crystal; symmetry; system; observed; method; average volume per atom [Å³/atom]
Cs₂MoBr₅I; I4mm, #107; (001) biaxial strain, ε = -0.75%; -; DFT-PBEsol; 34
Ru₆Cd₅P; Immm, #71; at 5 GPa; -; DFT-PBEsol; 15
InGaS₃; P6₁, #169; uniaxially strained by -4.5% along [0001]; -; DFT-HSE06; 24
Nb₅Ru; P4/mmm, #123; (001) biaxial strain, ε = +2%; -; DFT-r2SCAN; 18
GeSi₈C; R3m, #160; -; -; DFT-HSE06; 18
ScHfN; P6̄m2, #187; at 2.5 GPa; -; DFT-r2SCAN; 15
BaSr₂CaS₄; Cmmm, #65; (001) biaxial strain, ε = -2%; -; MS0; 27
zinc-blende aluminum nitride; -; at 3 GPa; AlN (P63mc) at ambient pressure: volume 10.43 Å³/atom (diffraction); DFT-PBEsol; 10
Ir₃Au; P4/mmm, #123; -; -; PET-OMat-S (machine-learned potential); 15
Ta3W2Mo3; Immm; +0.8% uniaxial strain along [010]; -; DFT-PBEsol; 16
Ge₇Si₅; Pm, #6; -; -; DFT-r2SCAN; 22
YTiNbIr₂; I4̄m2, #119; -; -; DFT-HSE06; 20
V₃GaN; Cmcm, #63; -; -; MACE-MPA-0 (machine-learned potential); 12
MoPt2Se5Te; Cm; -; -; r2SCAN+rVV10; 23
PbTiGeO₅; C2/c, #15; at 8 GPa; -; DFT-PBEsol; 12
SrMgPF; P4/nmm, #129; -; -; rev-vdW-DF2; 20